DFT results

formula	space group	case	method	remark	result	measured
NiScSi	Pnma, No. 62	-	r2SCAN+rVV10	-	elongation of the equilibrium shape 1.15; flatness of the equilibrium shape 1.08; share of the equilibrium shape on its main form of face 35 %; mean surface energy of the equilibrium shape 1.96 J/m²; formation energy of a 5 nm particle -0.689 eV per atom; sphericity of the equilibrium shape 0.93	-
Ni2Mn	Cmmm, No. 65	(311) surface, slab: large	RPBE	-	adsorption energy of H by RPBE -0.49 eV; adsorption energy of N by RPBE -0.52 eV; adsorption energy of H less that of N by RPBE 0.04 eV	-
GaScO3	C2/m, No. 12	ion: Cu, by: interstitial, directions: 1	r2SCAN (on a learned potential's structures, which DFT didn't relax again where its forces were small, with any size correction from that potential's own relaxations)	-	migration barrier for interstitial Cu along the easiest path 0.144 eV	-
Ti8Na3O16	Pm, No. 6	-	r²SCAN	the magnetic order is undecided	net magnetic moment 0.11 μB per atom	-
NbCuS2	P63/mmc, No. 194	-	r²SCAN	-	density 5.10 g/cm³; energy above competing phases 86 meV/atom; cohesive energy 4.98 eV/atom	-
CdCaO2	R-3m, No. 166	-	HSE06	-	calculated band gap 3.41 eV	Cd0.5Ca0.5O (alloy, Fm-3m): optical gap = 2.83 eV
Ho3CrO6	R-3	-	r2SCAN+rVV10	4f moments left out; the magnetic order is undecided	largest atomic moment 2.48 μB; magnetisation 0.00 T; lead of parallel spins over the best other order 0.0 meV per magnetic atom	-
CoY3O6	Cmc21, No. 36	-	r2SCAN+rVV10	-	density 5.33 g/cm³; energy above competing phases 38 meV/atom; cohesive energy 6.74 eV/atom	-
t-zirconium dioxide	-	-	a search for hops corrected in HSE06 (with a learned potential, which alone relaxed some or all structures)	-	migration barrier for O by vacancies in all three directions, by HSE06 0.76 eV	-
tetragonal STO	I4/mcm, No. 140	ion: O, by: vacancy, directions: 3	r2SCAN (on a learned potential's structures, which DFT didn't relax again where its forces were small, with any size correction from that potential's own relaxations)	-	migration barrier for O by vacancies in all three directions 0.48 eV	-
AgLaBaSe3	Cmcm, No. 63	(011) surface	r2SCAN+rVV10	-	surface energy 0.59 J/m²	-
Al4CuPt	P4/mmm, No. 123	-	r²SCAN	-	calculated band gap 0.00 eV	-
CePtSi2	Cmcm	(001) surface	r²SCAN	-	surface energy 1.25 J/m²	-
V5GeSi2	I4/mcm, No. 140	(310) surface	PBEsol	-	surface energy 2.58 J/m²	-
ZnAg16Ca7Se16	C2, No. 5	-	r2SCANh	-	calculated band gap 1.29 eV	-
InMg2SbN4	Pc, No. 7	-	r2SCAN+rVV10	-	bulk modulus 132 GPa	-